With r²SCAN, we obtain for Ag2GeTe2Se in Cmc21, No. 36 (remark: without LO-TO splitting) a highest-frequency Γ mode without LO–TO splitting of 239 cm^-1.
With r²SCAN, we obtain for Ta10AgAu in C2/m, No. 12 (remark: without LO-TO splitting) a highest-frequency Γ mode without LO–TO splitting of 180 cm^-1.
With GGA-PBEsol, we obtain for Ba2MgS2Br2 in I4/mmm, No. 139 ((100)-plane biaxial strain: -1%) (remark: without LO-TO splitting) a highest-frequency Γ mode without LO–TO splitting of 404 cm^-1.
Calculations on ReRuRhGe in F-43m, No. 216 with vdW-DF2 (remark: without LO-TO splitting) yield a highest-frequency Γ mode without LO–TO splitting of 122 cm^-1.
Calculations on Ga3B4As7 in R3m, No. 160 with PET-OMat-S (machine-learned potential) (remark: without LO-TO splitting) yield a highest-frequency Γ mode without LO–TO splitting of 650 cm^-1.
With GGA-PBEsol, we obtain for SrBe2P2 in I4/mmm, No. 139 (remark: without LO-TO splitting) a highest-frequency Γ mode without LO–TO splitting of 579 cm^-1.
Calculations on tetradymite-type Sb2SeTe2 in R-3m (at 4 GPa) with MACE-MPA-0+D3(BJ) (machine-learned potential) (remark: without LO-TO splitting) yield a highest-frequency Γ mode without LO–TO splitting of 186 cm^-1. When Sb2SeTe2 (rhombohedral tetradymite-type, R-3m) at ambient pressure is measured, the highest zone-centre phonon is 168 cm⁻¹ (300 K, polarised micro-Raman).
With HSE06, we obtain for V5Ga in Cmmm, No. 65 (in the unit cell of V5Si) (remark: without LO-TO splitting) a highest-frequency Γ mode without LO–TO splitting of 356 cm^-1.